Computed values

NbVAu intermetallic in Cmmm
functional: HSE12
mean atomic volume: 16.0 Å3/atom

Zr₂PtSi₂ (zirconium platinum silicide) in C2/m
functional: HISS
average DOS within approximately ±0.4 eV of the Fermi level: 0.394 states/eV per atom

rhombohedral BaBiO₃, substitutional As on the O site, 1 in 18
functional: r2SCAN+D3(BJ)
remark: doubtful: it includes the strain energy of another functional's geometry
substitution energy E_sub: 2.25 eV

YGaN₂ (yttrium gallium nitride) in P3m1
functional: vdW-DF
effective mass of electrons: 0.15 m₀

TaO₂ (tantalum oxide) in I4₁/a, (110) slab, 3.4 Å film
functional: PBEsol
computed band gap: 0.00 eV
experiment: TaO2 (P42/mnm): band gap = 0.3 eV (film, spectroscopic ellipsometry)

ordered InTe₀.₅Se₀.₅ in P6₃mc, two-dimensional structure, 1 layer
functional: HSE06+D3
average nearest-neighbor distance: 2.739 Å
height difference Δz between the highest and lowest atoms: 5.405 Å
lattice constant a: 4.173 Å

Ti₂MoCr₃ intermetallic in P4/mmm
functional: r²SCAN
remark: doubtful: a missing or small moment may come from starting with too little spin, or none
K0: 198 GPa

layered LiO₂Rh, (112̄0) slab, 9.1 Å film
functional: N12-SX
CBM depth below vacuum: 3.68 eV

Ru₂CoPtAl₄ intermetallic in Cmmm, neutral Pt antisite on the Ru site, 32-atom cell
functional: r²SCAN
average DOS within approximately ±0.4 eV of the Fermi level: 0.267 states/eV per atom
spin polarisation in the vicinity of the Fermi level: 4.48 %
net magnetic moment of the simulation cell (spin only): 2.312 Bohr magnetons
largest on-site spin moment: 1.053 Bohr magnetons

C₃Si₂Ti in P3m1
functional: ωB97X
computed maximum gap around the Fermi energy: 6.230 eV
computed E_LUMO − E_HOMO: 6.230 eV

TiW₇ intermetallic in P4̄m2, substitutional Re on the W site (site 2 of 3), 1 in 28
functional: mBEEF
average DOS within approximately ±0.4 eV of the Fermi level: 0.614 states/eV per atom

ScZrIrAg intermetallic in F4̄3m, neutral Ag antisite on the Zr site, 32-atom cell, from the pure elements
functional: mBEEF
E_form: 0.74 eV

BaRu2Ge2 in Fddd, (010) surface, 10.5 Å film
functional: HSE06
average DOS within approximately ±0.2 eV of the Fermi level: 0.377 states/eV per atom

Cu₂HgSeSiTe₃ in Cm, (010) slab, 4.3 Å film
functional: LDA
remark: doubtful: the cells may differ in a second way, such as a distortion that only some of them made, so their differences needn't come from the stated change
CBM depth below vacuum: 4.63 eV

Ti₆Rh₇Al₁₆ intermetallic in Fm3̄m
functional: HSE03
average DOS within approximately ±0.4 eV of the Fermi level: 0.448 states/eV per atom

Cl₂Sc₂SeTe in C2/c
functional: SG4
computed band gap: 0.84 eV